DFT results

## portlandite calcium dihydroxide
AM05 results
volume: 10.9 Å^3/atom
observed: volume 10.96 Å³/atom (diffraction)

## BaIn2O4 (barium indium oxide) [#14]
r2SCAN+D3 results
volume: 14.7 Å^3/atom
observed: volume 14.68 Å³/atom (diffraction)

## EuZnGeS4 [#70]
revPBE results
volume: 24.2 Å^3/atom
observed: volume 23.04 Å³/atom (296 K, diffraction)

## Th7Rh3 intermetallic [#186]
LDA results
volume: 25.6 Å^3/atom
observed: volume 27.40 Å³/atom (diffraction)

## L21 Ni2TiGa
PET-OMATPES (a learned potential that was trained on r2SCAN), at its own relaxed structure and not DFT's results
volume: 12.4 Å^3/atom
observed: volume 12.71 Å³/atom (diffraction)

## SrCd2Sb2 [P-3m1]
vdW-DF-cx results
volume: 29.8 Å^3/atom
observed: volume 30.04 Å³/atom (diffraction)

## Co2MnSn intermetallic [#225]
HSE06+D3 results
volume: 13.8 Å^3/atom
observed: volume 13.57 Å³/atom (diffraction)

## Ca2CuO3 [Immm]
B3LYP results
volume: 12.8 Å^3/atom
observed: volume 12.56 Å³/atom (diffraction)

## KTaO3 [Pm-3m]
r2SCANh results
volume: 12.6 Å^3/atom
observed: volume 12.69 Å³/atom (298 K, diffraction)

## beta-Ag8SnSe6
r2SCAN+D4 results
remark: it relaxed far from the starting structure
volume: 22.7 Å^3/atom
observed: volume 22.80 Å³/atom (diffraction)

## zircon-type erbium vanadate
HSE06+D3 results
volume: 12.7 Å^3/atom
observed: volume 13.17 Å³/atom (diffraction)

## α-ZrCr2
revTPSS results
volume: 14.8 Å^3/atom
observed: volume 15.65 Å³/atom (diffraction)

## chromium gallium carbide [#194]
SCAN results
volume: 11.7 Å^3/atom

## CsH2PO4 [P21/m]
revTPSS results
volume: 15.2 Å^3/atom
observed: volume 14.67 Å³/atom (diffraction)

## tetragonal LaC2 [I4/mmm]
revPBE+D3 results
volume: 16.6 Å^3/atom
observed: volume 16.95 Å³/atom (diffraction)

## karelianite (divanadium trioxide)
r2SCAN+D4 results
volume: 9.8 Å^3/atom
observed: volume 9.91 Å³/atom (diffraction)